Calculated properties

| Compound | Symmetry | Case | Functional | Remark | Result | experimental value |
|---|---|---|---|---|---|---|
| YNi$_{48}$Rh$_{15}$ | P$\bar{6}$m2, No. 187 | - | r²SCAN | - | shear modulus of elasticity 63 GPa; E-modulus 173 GPa | - |
| Mn2GaN | P63/mmc | - | SCAN | - | D$_{calc}$ 6.87 g/cm3; total density of states (TDOS) at E$_F$ 0.42 per eV per atom | - |
| ordered InSe$_{0.5}$S$_{0.5}$ | Pmn2$_1$, No. 31 | - | r2SCAN+rVV10 | - | acceptor ionisation energy in the hydrogen-like model 24.6 meV; hydrogenic acceptor radius 17.7 Å; E$_b$ (hydrogenic donor) 16.8 meV; effective donor Bohr radius a$_D$ 25.8 Å; static dielectric constant for point-charge screening 16.3 | - |
| Cs8Ta5V3N16 | P-43m | - | r²SCAN | - | E$_f$ -1.05 eV/atom | - |
| Ba$_4$Mo$_3$O$_{12}$(SeO$_3$) | P1, No. 1 | - | HSE06 | - | theoretical E$_g$^SOC 4.53 eV | - |
| BeSiN$_2$ | P$\bar{4}$m2, No. 115 | - | RPA on RPBE's orbitals, for r2SCAN's lowest face | - | surface formation energy calculated within the random-phase approximation (RPA) 2.80 J m⁻² | - |
| CsNb$_3$GeAs$_4$ | P6/mmm, No. 191 | spin-paired calculation | r2SCAN+rVV10 | - | volume 25.1 Å^3/atom | - |
| rhombohedral BiAlO$_3$ | - | - | r²SCAN | - | net spin moment 0.00 μ_B/atom | - |
| TiWO$_5$ | Cc, No. 9 | - | r²SCAN | - | net spin moment 0.00 μ_B/atom | - |
| Mg5Cd3Hf4O16 | C2 | - | r2SCAN+rVV10 | - | D$_{calc}$ 6.82 g/cm3; energy above the convex hull of competing phases 49 meV atom⁻¹; cohesive energy of the solid 6.02 eV/atom | - |
| Hf2Zr2Tl2C3 | P-3m1 | (0001) surface | r²SCAN | - | WF 4.36 eV | - |
| Ag2ZnSiSe4 | I-4 | - | derived from HSE06, and from the study of doping limits (r2SCAN, against HSE06's band edges) | - | energy difference between the n-type and p-type doping limits 1.00 eV | - |
| Ta$_5$Si$_8$ | P4/mbm, No. 127 | - | r²SCAN | - | E$_f$ -0.24 eV/atom | - |
| CrTaO$_4$ | P$\bar{4}$2$_1$m, No. 113 | - | r²SCAN | - | E$_f$ -2.84 eV/atom | - |
| BaTiN2 (barium titanium nitride) | P21/c | (100) facet | r²SCAN | on (100), with the saddle 0.02 eV below the gas | H$_2$ dissociation barrier starting from the gas-phase molecule at the r2SCAN level 0 eV | - |
| SrLaHf$_2$N$_4$ | R$\bar{3}$m, No. 166 | - | r²SCAN | - | net spin moment 0.00 μ_B/atom | - |
| CuCl$_2$ | Cmc2$_1$, No. 36 | - | HSE06+D3 | - | largest atomic magnetic moment 0.64 Bohr magnetons; J$_s$ 0.00 T; energy by which FM order is favored over the best competing order -6 meV per magnetic atom | CuCl2 (C2/m): ordered moment = 0.5 μB (for Cu, at 2 K, by neutron diffraction, on a powder) |
| LiMg$_3$Mn$_3$Ti$_7$N$_{14}$ | P1, No. 1 | - | r²SCAN | - | net spin moment 0.00 μ_B/atom | - |
| Cu2PdPtO4 (copper palladium platinum oxide) | Pnnm | - | r²SCAN | - | net spin moment 0.00 μ_B/atom | - |
| MoO$_3$ | C2, No. 5 | - | r²SCAN | - | volume 14.9 Å^3/atom | MoO3 (Pnma): volume = 12.68 Å³/atom (diffraction) |
| YBi$_3$Mg$_{10}$O$_{16}$ | P1, No. 1 | - | r²SCAN | - | volume 12.0 Å^3/atom | - |
| Dy$_5$Ga$_3$O$_{12}$ | Ia$\bar{3}$d, No. 230 | - | r²SCAN | 4f moments left out | net spin moment 0.00 μ_B/atom | - |
| PmBO$_3$ | Pnma, No. 62 | H$_{i}$ defect | r²SCAN | 4f moments left out | E$_{bind}$ (single H interstitial) -2.78 eV; excess volume of the cell with one added H atom over the pristine cell 3.6 Å^3; ΔM$_{tot}$ of the cell on adding one H atom 1 Bohr magnetons | - |
| CuMn$_7$Si$_{16}$O$_{40}$ | P1, No. 1 | - | r2SCAN+U | - | shear modulus of elasticity 83 GPa; E-modulus 208 GPa | - |